DFT results

| crystal | symmetry | functional | remark | atomic volume [Å³ per atom] | measured |
|---|---|---|---|---|---|
| ZrGeTe4 | Cmc21 | PET-OMat-S+D3(BJ) (machine-learned potential) | - | 28.2 | volume 29.04 Å³/atom (150 K, diffraction) |
| zinc-blende CdTe | F-43m | DFT-PBEsol | - | 34.4 | volume 34.01 Å³/atom (diffraction) |
| Pb3SnGe4Si4 | Cm | DFT-r2SCAN | - | 26.7 | - |
| Ag2Na3F5 | Immm | DFT-PBE | - | 14.3 | - |
| β-quartz germania | - | SevenNet-0 (machine-learned potential) | - | 16.8 | GeO2 (P42/mnm): volume 9.21 Å³/atom (diffraction) |
| yttrium orthoaluminate | Imma | DFT-PBEsol | - | 10.1 | YAlO3 (P63/mmc): volume 12.34 Å³/atom (diffraction) |
| Ga5N2PSb2 | Cm | optB88-vdW | - | 20.0 | - |
| In3GaC6N12 | R3 | DFT-PBEsol | - | 13.4 | - |
| niobium diboride | Cmmm | optB88-vdW | - | 9.3 | - |
| AlGaO3 | R3c | DFT-PBE | - | 9.4 | - |
| orthorhombic arsenic | - | DFT (LDA) | doubtful: it relaxed to a cell whose proportions differ from the given one's by over 8% | 21.0 | volume 22.43 Å³/atom (diffraction) |
| Zn4Hg5S3Te6 | P1 | DFT-PBE | - | 30.0 | - |
| SnSi2CGe2 | P3m1 | DFT-PBEsol | - | 19.5 | - |
| silver tetrachloroaluminate | P-1 | PET-OMat-S+D3(BJ) (machine-learned potential) | - | 22.4 | - |
| calcium magnesium nitride | P-3m1 | DFT (LDA) | - | 12.6 | - |
| PbCaB4C4 | I422 | MACE-MPA-0 (machine-learned potential) | - | 12.0 | - |
| spinel Zn2SnO4 | Fd-3m | MACE-MPA-0 (machine-learned potential) | - | 12.0 | - |
| beryllium telluride | F-43m | DFT-PBE | - | 22.7 | - |
| TiZrCaSrO6 | I-4 | rigid-ion Morse (force field) | - | 12.7 | - |
| InPdZr2Zn | Cmmm | DFT-PBE | - | 19.6 | - |
| HfNF | F-43m | DFT-PBEsol | - | 11.2 | - |
| Ti2GeSi3 | C2 | DFT-r2SCAN | - | 14.4 | - |
| BiSbTe3 | R3m | DFT (LDA) | - | 31.5 | - |
| Sn2SeTe | R-3m | DFT-PBEsol | - | 28.4 | - |